DFT results

Compound & Space group & Case & experimental value & Theory & Remark & Result \\
\hline
Rb2Ca2Cl5Br & Cmmm & - & - & r²SCAN & doubtful & hole effective mass mh* harmonically averaged over directions 1.632 m_0 \\
Ga3Al3NP5 & #8 & +3% uniaxial strain parallel to [010] & - & GGA-PBE & - & atomic volume 19 Å³/atom \\
TiZr2Ta5Si4 & Cmm2 & -2% uniaxial strain along [010] & - & rSCAN & - & density of states within about 0.4 eV of the Fermi energy 0.551 states/eV per atom \\
Ni2MnIn & #225 & - & a = 6.075 Å (diffraction) & GGA-PBEsol & - & ρ 9.010 g/cm3; average nearest-neighbor distance 2.581 Å; lattice parameter along the a axis 5.960 Å; ⟨dNN⟩ (In site, 8-fold coordination) 2.581 Å \\
ordered TaAs0.5P0.5 & #187 & - & - & MACE-MPA-0 (machine-learned potential) & - & atomic volume 16 Å³/atom \\
SnSiC2 & P3m1 & - & - & GGA-PBEsol & - & atomic volume 13 Å³/atom \\
Ba2TiSnO6 & #123 & -3% equibiaxial strain in (001) & - & SevenNet-l3i5 (machine-learned potential) & - & atomic volume 13 Å³/atom \\
SnSi11 & #115 & +3% equibiaxial strain in (001) & - & r²SCAN & - & computed Eg (direct) 0.239 eV \\
ordered Hf1.5Ti0.5NbN3 & #164 & +1.5% equibiaxial strain in (0001) & - & r²SCAN & - & lattice parameter along the a axis 3.191 Å; c-axis length 15.17 Å; ρ 10.59 g/cm3; average nearest-neighbor distance 2.222 Å; min. N–1NN distance 2.212 Å; distance from nitrogen to the furthest atom in its first coordination sphere 2.273 Å \\
BiVO4 & #65 & - & BiVO4 (Pbcn): volume 13.46 Å³/atom (diffraction) & PET-OMat-S (machine-learned potential) & - & atomic volume 13 Å³/atom \\
ordered Cd0.75Zn0.25S & #156 & -2.4% equibiaxial strain in (0001) & - & HSE06@PBE & - & computed band gap Eg 2.3 eV \\
Pd3Hg & #139 & - & - & PET-OMat-S (machine-learned potential) & - & enthalpy of formation -0.1 eV/atom \\
ordered W0.5Mo0.5Se0.75Te1.25 & #156 & - & - & rev-vdW-DF2 & - & lattice parameter along the a axis 3.447 Å; c-axis length 27.34 Å; ρ 8.465 g/cm3; average nearest-neighbor distance 2.644 Å; min. Te–1NN distance 2.722 Å; distance from tellurium to the furthest atom in its first coordination sphere 2.731 Å \\
Pb10S9Se & C2/m & - & - & r2SCAN+rVV10 & doubtful & CBM effective mass 0.17 m_0 \\
L12 LaSn3 & #221 & +2.25% uniaxial strain parallel to [001] & - & r²SCAN & - & lowest zone-center optical phonon frequency (negative if imaginary) 32.75 cm-1 \\
RbIF2 & #166 & - & - & PBE+D3(BJ) & - & CBM effective mass 1.66 m_0 \\